DFT results

At the GGA-PBEsol level, Nb2CGe MAX phase (space group P63/mmc) shows a lowest optical phonon at the zone centre (negative if imaginary) of 101.9 cm⁻¹. According to GGA-PBEsol, Pd2IrFe (space group Fm-3m) has a magnetic moment of 0.85 μB/atom. According to PET-OMAD-S (machine-learned potential), HfZrTi2N4 (space group Cmmm) has a shear modulus (Hill average) of 151.4 GPa, a Young's modulus (Hill average) of 381.6 GPa, a Poisson's ratio (Hill average) of 0.260, a longitudinal speed of sound in a polycrystal of 7.501 km/s, a transverse speed of sound in a polycrystal of 4.273 km/s and an elastic Debye temperature of 644.8 K. At the GGA-PBE level, HgCdCs2H6 (space group Fm-3m) shows a density of states within about 0.2 eV of the Fermi level of 0.126 states/eV per atom. At the vdW-DF-cx level, VSSe (space group P-6m2) (spin-polarized, FM) shows a formation energy of -0.88 eV/atom. According to PBE+D3(BJ), Zr2SSe3 (space group P3m1) has a volume of 23.7 Å³/atom. At the GGA-PBE level, CoAs3 (cobalt triarsenide) (space group Im-3) (constrained to the CoP3 lattice) shows a mean distance to the nearest neighbour of 2.187 Å and a mean distance from the As site to its 4 nearest neighbours of 2.296 Å. At the GGA-PBE level, BiPtLu (space group P42/mmc) shows a density of states within about 0.4 eV of the Fermi level of 0.472 states/eV per atom. At the GGA-PBEsol level, PtKCsF6 (space group F-43m) (uniaxial [111] strain of +3%, laterally clamped) shows an energy relative to the unstrained cell of -0.195 meV/atom and a uniaxial stress, positive in tension of 0.329 GPa. At the PET-OMat-S (machine-learned potential) level, Si3N2P2 (space group P21/m) shows a formation energy of -0.38 eV/atom. At the BLYP+D3(BJ) level, Ba2Si (dibarium silicide) (space group Fm-3m) shows a formation energy of -0.45 eV/atom. Experiment gives Ba2Si (Pnma) a formation enthalpy of -107 kJ/mol (powder, Knudsen effusion vapour pressures). According to MACE-MPA-0 (machine-learned potential), NbZr2HfO8 (space group I-4) has a volume of 11.5 Å³/atom. According to LDA (VWN), CdCl2-type nickel chloride has a largest spin moment on one atom of 1.412 μB. As measured, it has an ordered moment of 2.11 μB (for Ni). At the GGA-PBEsol level, WGeSi (space group I4mm) (under an applied pressure of 3 GPa) shows a volume of 13.9 Å³/atom. According to GGA-PBE, w-boron nitride (-0.8% uniaxial strain parallel to [11-20]) (remark: without LO-TO splitting) has a highest zone-center phonon of 1115 cm-1. In the lab, unstrained BN (hexagonal, AA' stacking, P63/mmc) shows a highest zone-centre phonon of 1366 cm⁻¹ (Raman spectroscopy). According to r2SCAN+D3(BJ), In4Se3S (space group P3m1) has a calculated band gap of 0.89 eV.